Calculated properties

According to DFT-PBEsol, Fe2AsBr (P-6m2) (no spin) (remark: doubtful) has a cell length c of 5.552 Å.
At the PBE+D3(BJ) level, MgHfO3 (P4mm) (remark: doubtful) shows a cell length c of 4.406 Å.
According to PBE+D3(BJ), WSTe (P-6m2) (+3.6% uniaxial strain along [11-20]) has a cell length c of 12.88 Å, a density of 9.098 g/cc, an average nearest-neighbor distance of 2.560 Å, a smallest first-neighbour distance of sulfur of 2.431 Å, a d_max from S to its first coordination shell of 2.465 Å and an average Poisson strain of -0.646 %.
According to DFT-PBEsol, Li2Cr3TeO8 (R-3m) (+0.75% biaxial strain in the (10-10) plane) has a cell length c of 15.27 Å, a density of 4.638 g/cc, an average nearest-neighbor distance of 1.993 Å, a smallest first-neighbour distance of oxygen of 1.978 Å, a d_max from O to its first coordination shell of 2.138 Å and an εzz (z normal to the (10-10) plane) of -0.527 %.
At the DFT (r2SCAN) level, Zn4GeSi3N8 (P-4) (-0.8% biaxial strain in the (110) plane) shows a cell length c of 8.346 Å, a density of 5.294 g/cc, an average nearest-neighbor distance of 1.820 Å, a smallest first-neighbour distance of nitrogen of 1.740 Å, a d_max from N to its first coordination shell of 2.039 Å and an εzz (z normal to the (110) plane) of 0.508 %.
According to rev-vdW-DF2, BAs (P63/mmc) (remark: doubtful) has a cell length c of 7.398 Å.
When unstrained PbTiO3 (P4mm) is measured, the density is 7.9 g/cm³ (single crystal). When unstrained PbTiO3 (tetragonal perovskite, P4mm) is measured, a = 3.899, c = 4.153 Å. At the DFT-PBE level, tetragonal PbTiO3 (P4mm) (-1.2% biaxial strain in the (100) plane) shows a cell length c of 4.695 Å, a density of 7.303 g/cc, an average nearest-neighbor distance of 1.989 Å, a smallest first-neighbour distance of lead of 2.486 Å, a d_max from Pb to its first coordination shell of 2.493 Å and an εzz (z normal to the (100) plane) of 0.899 %.
Experiment gives unstrained TiOsP (ordered Fe2P type, P-62m) a = 6.285, c = 3.625 Å. At the DFT (r2SCAN) level, TiOsP (P-62m) (-2% biaxial strain in the (10-10) plane) shows a cell length c of 3.634 Å, a density of 11.00 g/cc, an average nearest-neighbor distance of 2.428 Å, a smallest first-neighbour distance of osmium of 2.344 Å, a d_max from Os to its first coordination shell of 2.934 Å and an εzz (z normal to the (10-10) plane) of 1.636 %.
Experimentally, unstrained Cs2O (R-3m) has a density of 4.65 g/cm³. Experimentally, unstrained Cs2O (anti-CdCl2 type, R-3m) has a = 4.256, c = 18.99 Å (single crystal, single-crystal X-ray diffraction). At the DFT-PBE level, Cs2O (R-3m) (+1.5% uniaxial strain along [1-100]) shows a cell length c of 22.36 Å, a density of 3.947 g/cc, an average nearest-neighbor distance of 2.886 Å, a smallest first-neighbour distance of oxygen of 2.886 Å, a d_max from O to its first coordination shell of 2.927 Å and an average Poisson strain of -0.383 %.
According to DFT-PBEsol, L10 CuNi (P4/mmm) (+1% uniaxial strain along [100]) has a cell length c of 3.524 Å, a density of 9.372 g/cc, an average nearest-neighbor distance of 2.468 Å, a smallest first-neighbour distance of copper of 2.468 Å, a d_max from Cu to its first coordination shell of 2.491 Å and an average Poisson strain of -0.338 %.
In the lab, ScCuO2 (P63/mmc) at ambient pressure shows a = 3.217, c = 11.405 Å (200 K, diffraction). According to DFT-PBE, 2H-ScCuO2 (at 3 GPa) (remark: doubtful) has a cell length c of 11.46 Å.
In the lab, unstrained AgCrS2 (trigonal layered R3m) shows a = 3.499, c = 20.549 Å (ceramic, 300 K, powder XRD). According to DFT-PBEsol, AgCrS2 (R3m) (-0.75% uniaxial strain along [1-100]) has a cell length c of 20.04 Å, a density of 5.356 g/cc, an average nearest-neighbor distance of 2.370 Å, a smallest first-neighbour distance of sulfur of 2.348 Å, a d_max from S to its first coordination shell of 2.645 Å and an average Poisson strain of 0.208 %.
According to DFT-PBE, Fe2CoPt5Ni2 (P4mm) (-0.5% biaxial strain in the (100) plane) has a cell length c of 18.45 Å, a density of 15.47 g/cc, an average nearest-neighbor distance of 2.654 Å, a smallest first-neighbour distance of platinum of 2.628 Å, a d_max from Pt to its first coordination shell of 2.723 Å and an εzz (z normal to the (100) plane) of 0.359 %.
At the DFT-PBEsol level, MnAu (C2/m) (-0.5% biaxial strain in the (100) plane) (remark: doubtful: a label or description may not fit the structure that was computed) shows a cell length c of 4.654 Å and an εzz (z normal to the (100) plane) of 0.492 %.
At the DFT-PBE level, Al3PAs2 (I-4m2) (-0.75% uniaxial strain along [100]) shows a cell length c of 17.00 Å, a density of 3.220 g/cc, an average nearest-neighbor distance of 2.434 Å, a smallest first-neighbour distance of arsenic of 2.462 Å, a d_max from As to its first coordination shell of 2.467 Å and an average Poisson strain of 0.183 %.
According to DFT-PBEsol, rutile HfO2 (P42/mnm) (remark: doubtful) has a cell length c of 3.215 Å and an average of the 6 shortest interatomic distances from the Hf site of 2.089 Å.
According to DFT-PBE, AgBiCrMoO8 (I-4) (-3% biaxial strain in the (110) plane) has a cell length c of 11.47 Å, a density of 6.153 g/cc, an average nearest-neighbor distance of 1.831 Å, a smallest first-neighbour distance of silver of 2.464 Å, a d_max from Ag to its first coordination shell of 2.683 Å and an εzz (z normal to the (110) plane) of 5.177 %.
According to DFT-PBEsol, TlCu3O2 (R-3m) (remark: doubtful) has a cell length c of 10.04 Å and an average of the 2 shortest interatomic distances from the Tl site of 2.612 Å.
According to DFT-PBEsol, RbLuF4 (R-3m) has a cell length c of 21.74 Å and a density of 5.874 g/cc.
According to DFT-PBEsol, TaTiRu2 (P4/mmm) (+1.5% biaxial strain in the (100) plane) has a cell length c of 6.348 Å, a density of 11.92 g/cc, an average nearest-neighbor distance of 2.675 Å, a smallest first-neighbour distance of titanium of 2.657 Å, a d_max from Ti to its first coordination shell of 2.657 Å and an εzz (z normal to the (100) plane) of -1.357 %.
According to DFT-PBE, Hf2CrN3 (P-3m1) (remark: doubtful) has a cell length c of 7.439 Å and a smallest first-neighbour distance of hafnium of 2.231 Å.
At the DFT-PBEsol level, Ga3P2As (P-4m2) (+2.25% uniaxial strain along [100]) shows a cell length c of 16.35 Å, a density of 4.527 g/cc, an average nearest-neighbor distance of 2.384 Å, a smallest first-neighbour distance of gallium of 2.366 Å, a d_max from Ga to its first coordination shell of 2.444 Å and an average Poisson strain of -0.518 %.
According to DFT (LDA), MoCoAl10 (R-3) (-1.5% uniaxial strain along [1-100]) has a cell length c of 25.75 Å, a density of 4.068 g/cc, an average nearest-neighbor distance of 2.636 Å, a smallest first-neighbour distance of molybdenum of 2.693 Å, a d_max from Mo to its first coordination shell of 2.809 Å and an average Poisson strain of 0.485 %.
According to DFT-PBE, LuAl3O6 (R3) (+1.5% biaxial strain in the (11-20) plane) has a cell length c of 13.62 Å, a density of 5.798 g/cc, an average nearest-neighbor distance of 1.924 Å, a smallest first-neighbour distance of lutetium of 2.140 Å, a d_max from Lu to its first coordination shell of 2.386 Å and an εzz (z normal to the (11-20) plane) of -1.059 %.
In the lab, Se (P3221) shows a = 4.364, c = 4.959 Å (grey, hexagonal (A8), 293 K) and a density of 4.79 g/cm³ (metallic, 298 K). According to r2SCAN+D3(BJ), trigonal Se (P3221) has a cell length c of 5.021 Å, a density of 4.854 g/cc, an average nearest-neighbor distance of 2.384 Å, a smallest first-neighbour distance of selenium of 2.384 Å and a d_max from Se to its first coordination shell of 2.384 Å.
According to DFT-PBEsol, Ba3SiS (P3m1) (at 2 GPa) (remark: doubtful) has a cell length c of 7.966 Å.
In the lab, unstrained V5B2Si (I4/mcm) shows a = 5.81, c = 10.79 Å (diffraction). At the DFT (r2SCAN) level, V5B2Si (I4/mcm) (+1.2% uniaxial strain along [100]) shows a cell length c of 10.68 Å, a density of 5.654 g/cc, an average nearest-neighbor distance of 2.178 Å, a smallest first-neighbour distance of silicon of 2.458 Å, a d_max from Si to its first coordination shell of 2.669 Å and an average Poisson strain of -0.224 %.
At the DFT-PBE level, YScAl2O6 (P-3m1) (-0.5% biaxial strain in the (10-10) plane) shows a cell length c of 11.51 Å, a density of 4.192 g/cc, an average nearest-neighbor distance of 1.931 Å, a smallest first-neighbour distance of aluminum of 1.838 Å, a d_max from Al to its first coordination shell of 1.945 Å and an εzz (z normal to the (10-10) plane) of 0.488 %.
At the DFT-PBE level, In3Ga2P5 (I-4m2) (-2.4% uniaxial strain along [100]) shows a cell length c of 29.33 Å, a density of 4.454 g/cc, an average nearest-neighbor distance of 2.474 Å, a smallest first-neighbour distance of phosphorus of 2.400 Å, a d_max from P to its first coordination shell of 2.558 Å and an average Poisson strain of 0.582 %.
When unstrained Ba2IrO4 (K2NiF4-type layered perovskite, tetragonal, I4/mmm) is measured, a = 4.03, c = 13.333 Å. According to DFT (LDA), Ba2IrO4 (I4/mmm) (+1.5% uniaxial strain along [100]) has a cell length c of 13.03 Å, a density of 8.617 g/cc, an average nearest-neighbor distance of 2.166 Å, a smallest first-neighbour distance of iridium of 1.960 Å, a d_max from Ir to its first coordination shell of 2.029 Å and an average Poisson strain of -0.447 %.
At the DFT (r2SCAN) level, AlAgSTe (Pmm2) (remark: doubtful) shows a cell length c of 5.877 Å.
According to DFT-PBE, TlFeO3 (R-3c) (-2% biaxial strain in the (10-10) plane) has a cell length c of 13.00 Å, a density of 9.232 g/cc, an average nearest-neighbor distance of 2.005 Å, a smallest first-neighbour distance of oxygen of 1.935 Å, a d_max from O to its first coordination shell of 1.994 Å and an εzz (z normal to the (10-10) plane) of 1.717 %.